Calculated properties

At the r2SCAN+D4 level, Mg$_{2}$Cd$_{4}$ZnSe$_{7}$ in R3m shows a theoretical largest spacing between adjacent energy levels near the Fermi level of 1.425 eV and a theoretical gap between the highest occupied and lowest unoccupied levels of 1.425 eV.

At the DFT-LDA level, a (010)-oriented surface of CdZn$_{3}$S$_{4}$ in Cm (9.6 Å thick film) shows a theoretical energy gap of 2.06 eV. Experiment gives Cd0.25Zn0.75S (alloy, P63mc) a band gap of 3.2 eV (film, optical absorption).